Calculated properties

[DFT (PBEsol)] ordered Sn0.25Si0.75C (P-43m), at 12 GPa: minimum optical phonon frequency ω_min at the Γ point (imaginary modes negative) = 217.1 1/cm, mean clamped-ion dielectric constant = 7.878, n∞ (orientational average) = 2.807, signed birefringence (nε − nω) = 0.000
[DFT (PBE)] SnSiGe2O8 (P2/m): minimum optical phonon frequency ω_min at the Γ point (imaginary modes negative) = 140.6 1/cm
[rVV10] CdCl2-type cobalt(II) chloride (R-3m), uniaxially strained by -0.8% along [11-20]: minimum optical phonon frequency ω_min at the Γ point (imaginary modes negative) = 150.9 1/cm
[optB88-vdW] PtPbS4 (P-3m1): minimum optical phonon frequency ω_min at the Γ point (imaginary modes negative) = 28.40 1/cm
[DFT (PBEsol)] ordered Ga0.5In0.5BN2 (P2/m): minimum optical phonon frequency ω_min at the Γ point (imaginary modes negative) = 113.2 1/cm, mean clamped-ion dielectric constant = 5.438, n∞ (orientational average) = 2.332
[EAM (force field)] AlNi2W (Fm-3m), at 16 GPa: minimum optical phonon frequency ω_min at the Γ point (imaginary modes negative) = 219.6 1/cm
[PBE+D3(BJ)] ordered WS0.5Se1.5 (P3m1), under biaxial strain of +1.5% in the (0001) plane, other dimensions fixed: minimum optical phonon frequency ω_min at the Γ point (imaginary modes negative) = 24.80 1/cm
[DFT-LDA] HfGeO4 (Cmmm), -1.5% biaxial strain in the (001) plane: minimum optical phonon frequency ω_min at the Γ point (imaginary modes negative) = 101.5 1/cm
[PET-MAD-S 1.6+D3(BJ) (machine-learned potential)] CuGaSTe (R3m): minimum optical phonon frequency ω_min at the Γ point (imaginary modes negative) = 53.10 1/cm
[SevenNet-l3i5 (machine-learned potential)] NbWSrTlO6 (F-43m): minimum optical phonon frequency ω_min at the Γ point (imaginary modes negative) = -73.08 1/cm
[DFT (PBE)] GaYSrO4 (I4mm): minimum optical phonon frequency ω_min at the Γ point (imaginary modes negative) = -84.16 1/cm, mean clamped-ion dielectric constant = 4.404
[PET-OMat-S (machine-learned potential)] InSe, sheet: minimum optical phonon frequency ω_min at the Γ point (imaginary modes negative) = 31.07 1/cm
[PBE+D3(BJ)] ZrSSe (P3m1), using the SnSSe cell parameters: minimum optical phonon frequency ω_min at the Γ point (imaginary modes negative) = 112.7 1/cm
[r2SCAN meta-GGA] aluminum nitride (AlN) (Fm-3m), biaxially strained by -4.5% in the (110) plane: minimum optical phonon frequency ω_min at the Γ point (imaginary modes negative) = 496.6 1/cm
[DFT (PBE)] tin monoxide (SnO), ultrathin sheet, in-plane εxx = εyy = -2%: minimum optical phonon frequency ω_min at the Γ point (imaginary modes negative) = 107.1 1/cm
[DFT (PBE)] Cd2ZnS2Se (Imm2), -2.4% biaxial strain in the (010) plane: minimum optical phonon frequency ω_min at the Γ point (imaginary modes negative) = 45.49 1/cm
[EAM (force field)] TiW (Cmmm), +3% uniaxial strain along [010]: minimum optical phonon frequency ω_min at the Γ point (imaginary modes negative) = 73.42 1/cm
[BLYP] wurtzite BP (P63mc): minimum optical phonon frequency ω_min at the Γ point (imaginary modes negative) = 227.6 1/cm
[DFT (PBEsol)] ZnAlInO4 (R3m): minimum optical phonon frequency ω_min at the Γ point (imaginary modes negative) = 93.17 1/cm, mean clamped-ion dielectric constant = 4.092, n∞ (orientational average) = 2.023
[DFT (PBEsol)] Ba2H3NO6 (P-62m), [0001] axis strained by +2%, remaining dimensions unchanged: minimum optical phonon frequency ω_min at the Γ point (imaginary modes negative) = -42.26 1/cm, mean clamped-ion dielectric constant = 2.954, n∞ (orientational average) = 1.719, signed birefringence (nε − nω) = -0.046 [observed: unstrained Ba2H3NO6 (P-62m): size of the birefringence = 0.08 (at 589.6 nm, retardation in a polarizing microscope)]
[MACE-MPA-0 (machine-learned potential)] L12 Co3Ti (Pm-3m): minimum optical phonon frequency ω_min at the Γ point (imaginary modes negative) = 155.5 1/cm
[optB88-vdW] ordered CoGa0.5Al0.5 (P4/mmm), biaxially strained by +1.6% in the (100) plane: minimum optical phonon frequency ω_min at the Γ point (imaginary modes negative) = 149.3 1/cm
[DFT (PBEsol)] TaLaCa2O6 (Pmm2): minimum optical phonon frequency ω_min at the Γ point (imaginary modes negative) = -145.3 1/cm
[DFT (PBE)] CrNbN (P4/nmm), biaxially strained by -0.5% in the (001) plane: minimum optical phonon frequency ω_min at the Γ point (imaginary modes negative) = 136.6 1/cm
[DFT-LDA] ordered GaTe0.5Se0.5 (R3m), under biaxial strain of +2% in the (0001) plane, other dimensions fixed: minimum optical phonon frequency ω_min at the Γ point (imaginary modes negative) = 50.04 1/cm
[DFT (PBEsol)] AlPdLi2 (F-43m), using the Li2AgAl cell parameters: minimum optical phonon frequency ω_min at the Γ point (imaginary modes negative) = 161.7 1/cm
[DFT (PBEsol)] Li4PCl (R-3m), biaxially strained by -3% in the (0001) plane: minimum optical phonon frequency ω_min at the Γ point (imaginary modes negative) = 81.82 1/cm
[DFT (PBE)] CoFeF4 (Cmmm), uniaxially strained by -0.8% along [010]: minimum optical phonon frequency ω_min at the Γ point (imaginary modes negative) = 81.60 1/cm
[PET-OMat-S (machine-learned potential)] Cr2HfN3 (I4/mmm): minimum optical phonon frequency ω_min at the Γ point (imaginary modes negative) = 58.75 1/cm
[DFT (PBE)] AgNaSe (P4/nmm), biaxially strained by -1.5% in the (001) plane (remark: doubtful: the pseudopotential, basis or grid may have caused an error): minimum optical phonon frequency ω_min at the Γ point (imaginary modes negative) = 54.22 1/cm
[DFT (PBE)] SnTiS4, ultrathin sheet: minimum optical phonon frequency ω_min at the Γ point (imaginary modes negative) = -143.4 1/cm
[MACE-MPA-0 (machine-learned potential)] Si2GeO6 (C2), under biaxial strain of +1.6% in the (010) plane, other dimensions fixed: minimum optical phonon frequency ω_min at the Γ point (imaginary modes negative) = 105.3 1/cm